Simulation summary

BaSrTi2O6 (Fm-3m) was studied in PBE, where its cell parameter a equals 7.970 Å, its theoretical density equals 5.468 g/cm3, its mean nearest-neighbour distance equals 2.157 Å, its shortest O–neighbor distance in the first coordination shell equals 1.992 Å and its longest center-to-vertex distance in the O coordination polyhedron equals 1.992 Å.

Eu2Pd2In (C2/c) was studied in PBE+U, where its cell parameter a equals 10.44 Å, its cell length b equals 6.018 Å, its unit cell dimension c equals 8.394 Å and its conventional-cell β equals 104.2 deg. As measured, it has a = 10.357 Å (X-ray diffraction, on the paper's own axes).

YScN2 (C2/m) ((001) in-plane biaxial strain of +2%) was studied in PBEsol, where its cell parameter a equals 11.17 Å, its cell length b equals 3.371 Å, its unit cell dimension c equals 5.692 Å, its theoretical density equals 5.101 g/cm3, its mean nearest-neighbour distance equals 2.278 Å and its shortest N–neighbor distance in the first coordination shell equals 2.235 Å.

CuAl3 (Pm-3m) was studied in PBEsol, where its cell parameter a equals 3.898 Å, its theoretical density equals 4.050 g/cm3 and its mean nearest-neighbour distance equals 2.757 Å.

Within r²SCAN, Pd4Se (P-421c) (+1% uniaxial strain along [001]) is found to have a cell parameter a of 5.257 Å, a unit cell dimension c of 5.753 Å, a theoretical density of 10.54 g/cm3, a mean nearest-neighbour distance of 2.467 Å, a shortest Pd–neighbor distance in the first coordination shell of 2.467 Å and a longest center-to-vertex distance in the Pd coordination polyhedron of 3.122 Å. When unstrained Pd4Se (P-421c) is measured, a = 5.23, c = 5.646 Å and the density is 10.74 g/cm³ (pycnometry).

HfWO5 (Pmma) (at a pressure of 5 GPa) was studied in PBEsol, where its cell parameter a equals 7.304 Å, its cell length b equals 3.798 Å, its unit cell dimension c equals 6.159 Å, its theoretical density equals 8.598 g/cm3, its mean nearest-neighbour distance equals 1.906 Å and its shortest Hf–neighbor distance in the first coordination shell equals 1.941 Å.

Within PBEsol, a 2D form of In4AlGaSe6 is found to have a cell parameter a of 3.895 Å, a cell length b of 20.30 Å, a mean nearest-neighbour distance of 2.533 Å and a vertical distance between the top and bottom atoms of 5.382 Å.

Within PBEsol, MnRuAs (P-62m) ((0001) in-plane biaxial strain of +3%) is found to have a cell parameter a of 6.635 Å, a unit cell dimension c of 3.432 Å, a theoretical density of 8.793 g/cm3, a mean nearest-neighbour distance of 2.518 Å, a shortest Ru–neighbor distance in the first coordination shell of 2.433 Å and a longest center-to-vertex distance in the Ru coordination polyhedron of 2.491 Å. As measured, unstrained MnRuAs (P-62m) has a = 6.518, c = 3.619 Å.

MgLaLuO4 (I4mm) (at 3 GPa) was studied in PBEsol, where its cell parameter a equals 3.781 Å, its unit cell dimension c equals 11.91 Å, its theoretical density equals 7.842 g/cm3, its mean nearest-neighbour distance equals 2.037 Å, its shortest O–neighbor distance in the first coordination shell equals 1.891 Å and its longest center-to-vertex distance in the O coordination polyhedron equals 2.260 Å.

VTaSe4 (P-6m2) ((0001) in-plane biaxial strain of +0.8%) was studied in PBE+D3(BJ), where its cell parameter a equals 3.402 Å, its unit cell dimension c equals 12.03 Å, its theoretical density equals 7.542 g/cm3, its mean nearest-neighbour distance equals 2.548 Å, its shortest Se–neighbor distance in the first coordination shell equals 2.506 Å and its longest center-to-vertex distance in the Se coordination polyhedron equals 2.589 Å.

La4N2O3 (P-6m2) was studied in PBE, where its cell parameter a equals 7.323 Å, its unit cell dimension c equals 3.565 Å, its theoretical density equals 6.335 g/cm3, its mean nearest-neighbour distance equals 2.451 Å, its shortest N–neighbor distance in the first coordination shell equals 2.707 Å and its longest center-to-vertex distance in the N coordination polyhedron equals 2.825 Å.

SnSiO4 (P2) ((001) in-plane biaxial strain of -1%) was studied in PBEsol, where its cell parameter a equals 5.695 Å, its cell length b equals 4.935 Å, its unit cell dimension c equals 9.369 Å, its theoretical density equals 3.990 g/cm3, its mean nearest-neighbour distance equals 1.715 Å and its shortest O–neighbor distance in the first coordination shell equals 1.609 Å.